| Compound | Symmetry | System | Method | Remark | Calculated lowest direct band-gap energy E_dir [eV] | observed |
|---|---|---|---|---|---|---|
| KLaHf2O6 | Amm2 | at 8 GPa, started as Cm | HSE06 | - | 5.268 | - |
| trigonal ordered Ga0.5Al0.5N | P3m1, #156 | - | GW (G₀W₀@LDA) | - | 4.356 | - |
| NaSnN | P63mc | -3% uniaxial strain along [0001], other dimensions held | HSE06@PBE | - | 2.232 | - |
| Cd4Be2S3Se3 | P3m1 | - | rSCAN | - | 1.489 | - |
| tetragonal ordered Ge0.5Si2.5N4 | I-4, #82 | ε_biax = +3% in the (001) plane | HSE06@PBE | - | 5.062 | - |
| orthorhombic sodium metasilicate (Na2SiO3) | Cmc2_1, #36 | ε_biax = +2.4% in the (010) plane | HSE06@PBE | - | 5.846 | - |
| AlSc2N3 | P-3m1 | - | B3LYP | - | 3.507 | - |
| rhombohedral lanthanum yttrium aluminum oxide (LaYAl2O6) | R32, #155 | [1-100], [0001] shear strain component = +5.4% | HSE06@PBE | - | 5.769 | - |
| magnesite (MgCO3) | R-3c | - | HSE06@PBE | - | 7.668 | - |
| tetragonal Zr2SnSiO8 | I-4m2, #119 | ε_biax = -1% in the (001) plane | HSE06@PBE | - | 5.225 | - |
| PbSnSSe | Amm2 | - | LDA (VWN) | - | 0.626 | - |
| Hf2Sn2SeS7 | P1 | +1% biaxial strain in the (001) plane | HSE06@PBE | doubtful: the step to a band edge, which was taken from another method's bands, may not hold here | 0.627 | - |
| gallium(II) telluride (GaTe) | - | ultrathin sheet, isotropic in-plane strain of -1% | PBEsol | - | 2.094 | - |
| NaLaZr2O6 | Imm2 | - | HSE06@PBE | - | 5.755 | - |
| tetragonal barium magnesium fluoride (BaMgF4) | P4/mmm, #123 | - | GW (G₀W₀@PBE) | - | 8.513 | BaMgF4 (Cmc21): optical gap = 9.5 eV (absorption onset from transmission and excitation spectra) |
| monoclinic antimony sulfide iodide (SbSI) | P2_1/m, #11 | -1% uniaxial strain parallel to [100] | HSE06@PBE | - | 2.081 | unstrained SbSI (phase not stated): smallest direct gap = 2.03 eV (thermoabsorption) |